First-principles data

Within r2SCAN, a PdAl3(100) slab (Pnma, no. 62) (6.7 Å thick) is found to have an E_surf of 1.12 J/m2.

Within HSE06+D3, a freestanding sheet of Sr2SeBr2 (R-3m, no. 166) (2-layer slab) is found to have an average distance from each atom to its closest neighbor of 3.059 Å, a thickness between the outermost atoms of 16.65 Å and an average interlayer distance d of 9.896 Å.

Mg3Pt4Zn (C2/m, no. 12) was studied in PBEsol, where its average DOS within approximately ±0.4 eV of the Fermi level equals 0.251 states/eV per atom.

The (100) surface of Sr2HgAsSb (Cmc21) (9.2 Å film) was studied in r2SCAN+D3(BJ), where its E_vac − E_CBM equals 2.78 eV.

Mg3Cd3S2Se4 (Cm, no. 8) was studied in DD-RSH-CAM, where its calculated maximum gap around the Fermi energy equals 3.360 eV and its calculated E_LUMO − E_HOMO equals 3.360 eV.

The (101) surface of TaRh (P4/mmm) (4.6 Å film) was studied in PBEsol, where its average DOS within approximately ±0.2 eV of the Fermi level equals 1.237 states/eV per atom.

Within LDA, an Y5Sc4In4(101) slab (I4/m, no. 87) (4.4 Å thick) is found to have an average DOS within approximately ±0.2 eV of the Fermi level of 1.114 states/eV per atom.

Within MACE-MPA-0 (machine-learned potential), a La3GeS2(010) slab (Immm, no. 71) (8.9 Å thick) is found to have an E_surf of 0.62 J/m2.

Within HSE06, a Sb_Ca center in RbCaH2F (P4/mmm, no. 123) (1/6 substitution) (remark: doubtful: it includes the strain energy of another functional's geometry) is found to have an energy of substitution of 4.88 eV.

Within optB88-vdW, a Hf5Ru6Sn(001) slab (Immm, no. 71) (13.6 Å thick) is found to have an electron work function of 4.79 eV.

ScInN2 (P3m1, no. 156) was studied in N12-SX, where its calculated maximum gap around the Fermi energy equals 2.312 eV and its calculated E_LUMO − E_HOMO equals 2.312 eV.

Sc6IrRh3Sn2 (I4mm, no. 107) was studied in r2SCAN, where its density equals 7.430 g cm⁻³, its average distance from each atom to its closest neighbor equals 2.838 Å, its lattice parameter along the a axis equals 4.476 Å, its lattice parameter c equals 22.49 Å, its mean interatomic distance between iridium and its 13 nearest neighbouring atoms equals 2.949 Å and its mean interatomic distance between rhodium and its 13 nearest neighbouring atoms equals 2.948 Å.

a Ti2GeO6(001) slab (P42/mnm, no. 136) (8.8 Å thick) was studied in LDA+U, where its E_vac − E_CBM equals 4.71 eV.

Within r2SCAN, a Sc4GaN5(010) slab (Immm, no. 71) (6.7 Å thick) is found to have an ionisation energy of 3.93 eV.

Ti2Se3 (R-3, no. 148) was studied in mBEEF (remark: doubtful: it includes the strain energy of another functional's geometry), where its ΔHf equals -1.19 eV per atom.

Ni5Ga4Al (P4/mmm) was studied in PBEsol, where its softest optical mode frequency at q = 0 (negative if unstable) equals 74.76 cm-1.

a Rb2CoO3(110) slab (Cmce, no. 64) (7.8 Å thick) was studied in r2SCAN (remark: not the ground state), where its largest on-site spin moment equals 2.722 μ_B.

Within HSE06, a Zn_Co center in CoSn2 (I4/mcm, no. 140) (1/8 substitution) is found to have an average DOS within approximately ±0.4 eV of the Fermi level of 0.353 states/eV per atom.

CrZn4Ir4 (Cm, no. 8) was studied in r2SCAN, where its volume per atom equals 13.9 A^3/atom.

Within r2SCAN, the (110) surface of CdSbO2Cl (P21/m) (9.9 Å film) is found to have a calculated smallest valence-to-conduction band gap at the same k-point of 3.005 eV.

ZrTiGeSi3 (C2, no. 5) was studied in r2SCAN, where its volume per atom equals 15.8 A^3/atom.

an Au2Cu3(0001) slab (R-3m, no. 166) (7.1 Å thick) was studied in HSE12, where its calculated energy gap equals 0.00 eV.

The (100) surface of SrCaCr2O8 (I-4m2) (11.1 Å film) was studied in PBEsol+U, where its calculated energy gap equals 2.64 eV.

A neutral Se vacancy (site 3 of 7) in NbW3Se7Te (P3m1) (48-atom cell, from the pure elements) was studied in optB88-vdW (remark: doubtful: it includes the strain energy of another functional's geometry), where its E_f equals 3.28 eV.

Measurements on undoped LaAlO3 (R-3c) find a band gap of 5.6 eV (single crystal, optical measurement). Within HSE12s, Ag substituting for Al in rhombohedral LaAlO3 (R-3c) (1 in 8) is found to have a calculated maximum gap around the Fermi energy of 2.958 eV, a calculated E_LUMO − E_HOMO of 2.668 eV, a net spin magnetic moment per cell of 2 μ_B and a largest on-site spin moment of 0.929 μ_B.

Within HISS+SOC, a CaSnO3(100) slab (Pnma, no. 62) (11.4 Å thick) is found to have an E_vac − E_CBM of 3.84 eV.

Cl substituting for O (site 1 of 4) in HfW2RuO8 (Cmm2) (1 in 16) was studied in HSE06, where its energy of substitution equals 3.40 eV.

A C_i[0] center in Nb3Mo13 (Amm2, no. 38) (Mo-rich case, periodic cell with 32 atoms) was studied in PBEsol, where its E_f equals 1.14 eV.

Within PET-OMAD-S (machine-learned potential), a ZnGaAsS(11-20) slab (R3m, no. 160) (5.9 Å thick) is found to have an E_surf of 0.59 J/m2.

Within SevenNet-l3i5 (machine-learned potential), La2CuZnSi2 (P-6m2, no. 187) is found to have a second-order elastic constant C44 of 31.91 GPa, a VRH Poisson's ratio of 0.318, a longitudinal sound velocity vl (polycrystalline) of 4.480 km/s, a polycrystalline shear wave velocity of 2.314 km/s and a Debye temperature ΘD from the average sound velocity of 274.6 K.

An Ir_Rh center in Hf3Rh2Co (P4/mmm, no. 123) (x_Ir = 25%) was studied in r2SCAN, where its average DOS within approximately ±0.4 eV of the Fermi level equals 0.651 states/eV per atom, its spin polarisation in the vicinity of the Fermi level equals 9.43 %, its net spin magnetic moment per cell equals 3.33 μ_B and its largest on-site spin moment equals 1.541 μ_B.

Within r2SCAN, a Si_B center (site 1 of 2) in GaB4P5 (Imm2, no. 44) (1/12 substitution) is found to have a lattice parameter along the a axis of 3.357 Å, a b lattice parameter of 17.03 Å, a lattice parameter c of 4.730 Å, an average of the 4 shortest interatomic distances from the doping site of 2.218 Å and a change in cell volume per atom of 2.830 %.